the lanthanum cobalt hydride LaCoH6 in R-3m, no. 166 was studied in DFT (r2SCAN) (remark: doubtful), where its hole effective mass (harmonic mean over directions) equals 8.738 m0.
When unstrained BCr2 (Fddd) is measured, the band gap is 0 eV (a metal, no gap). orthorhombic BCr2 (ε_biax = +3.6% in the (001) plane) was studied in SOGGA, where its calculated energy gap equals 0.0 eV.